DFT results

Q: What does GGA-PBEsol give for AuCu3-type ScIn₃?
A: The bulk modulus is 66 GPa.

In the lab, Ta (Im-3m) shows a bulk modulus of 190 GPa (adiabatic).
Task: estimate the r²SCAN result for Ta (Im-3m).
Answer: bulk modulus 203 GPa

Experiment gives InP (F-43m) at ambient pressure a bulk modulus of 71.1 GPa.
Q: What does GGA-PBEsol give for indium phosphide (under an applied pressure of 4 GPa)?
A: The bulk modulus is 85 GPa.

Task: estimate the PET-OMat-S (machine-learned potential) result for tetragonal TaRhRu₂ (P4/mmm, #123).
Answer: bulk modulus 256 GPa

In the lab, Ir (Fm-3m) shows a bulk modulus of 358 GPa (298 K).
Task: estimate the GGA-PBEsol result for iridium.
Answer: bulk modulus 391 GPa

When La (P63/mmc) is measured, the bulk modulus is 24.3 GPa (dhcp).
Task: estimate the PET-OMAD-S (machine-learned potential) result for dhcp lanthanum (P6₃/mmc, #194) (remark: doubtful: it relaxed to a cell whose proportions differ from the given one's by over 8%).
Answer: bulk modulus 29 GPa

Measurements on BAsO4 (I-4) find a bulk modulus of 49 GPa (powder, high-pressure X-ray diffraction).
Task: estimate the GGA-PBEsol result for cristobalite-type boron arsenate (I-4, #82) (biaxial ε_∥ = +0.5%, (001) plane).
Answer: bulk modulus 51 GPa

As measured, BaO (Fm-3m) has a bulk modulus of 69 GPa (NaCl type).
Q: What does GGA-PBEsol give for rock-salt barium oxide (Fm-3m, #225)?
A: The bulk modulus is 78 GPa.

When CdGeAs2 (I-42d) is measured, the bulk modulus is 70 GPa.
Q: What does GGA-PBEsol give for chalcopyrite cadmium germanium arsenide?
A: The bulk modulus is 61 GPa.

Q: What does PET-OMAD-S (machine-learned potential) give for fluorite-type PtGa2 (Fm-3m)?
A: The bulk modulus is 124 GPa.

Q: What does GGA-PBEsol give for tetragonal silicon disulfide (P4₁2₁2, #92)?
A: The bulk modulus is 26 GPa.

Task: estimate the PET-OMAD-S (machine-learned potential) result for tetragonal MoZrTiN₃ (I4mm, #107).
Answer: bulk modulus 246 GPa

As measured, InN (P63mc) has a bulk modulus of 125 GPa (wurtzite, X-ray diffraction).
Task: estimate the GGA-PBEsol result for indium nitride.
Answer: bulk modulus 136 GPa

Q: What does GGA-PBEsol give for orthorhombic TaNbN₂ (Pmm2, #25)?
A: The bulk modulus is 350 GPa.

Experimentally, unstrained ZnSe (F-43m) has a bulk modulus of 61.8 GPa.
Task: estimate the GGA-PBEsol result for zinc selenide (biaxial ε_∥ = +1%, (110) plane).
Answer: bulk modulus 62 GPa

Q: What does GGA-PBEsol give for hexagonal TiTaN₂ (P-6m2, #187)?
A: The bulk modulus is 324 GPa.

Q: What does GGA-PBEsol give for rhombohedral Ta₂Mo₃ (R-3m, #166)?
A: The bulk modulus is 253 GPa.

In the lab, LaTe (Fm-3m) shows a bulk modulus of 60.6 GPa.
Q: What does GGA-PBE give for rock-salt LaTe (Fm-3m)?
A: The bulk modulus is 55 GPa.

Task: estimate the GGA-PBEsol result for MgZnSSe (P3m1).
Answer: bulk modulus 60 GPa

Task: estimate the GGA-PBE result for B2 ScCu.
Answer: bulk modulus 88 GPa

Measurements on PbF2 (Fm-3m) find a bulk modulus of 63 GPa (at 296 K, from adiabatic elastic data).
Task: estimate the GGA-PBEsol result for beta-lead fluoride.
Answer: bulk modulus 77 GPa

Q: What does PET-OMat-S+D3(BJ) (machine-learned potential) give for trigonal Al₃PAs₂ (P3m1, #156)?
A: The bulk modulus is 78 GPa.

Task: estimate the GGA-PBEsol result for trigonal AgCuAl₃ (P3m1, #156).
Answer: bulk modulus 101 GPa

Task: estimate the GGA-PBEsol result for orthorhombic TiNbCu₂ (Pmmm, #47).
Answer: bulk modulus 160 GPa